compound & symmetry & method & remark & average volume per atom [A^3/atom] & lab value \\
\hline
Ti3GeC2 & P6_3/mmc, no. 194 & vdW-DF-cx & - & 12.1 & - \\
Pb7Bi4Se13 & C2/m, no. 12 & revPBE+D3 & D3 may have made this false & 29.1 & volume = 28.43 Å³/atom (100 K, diffraction) \\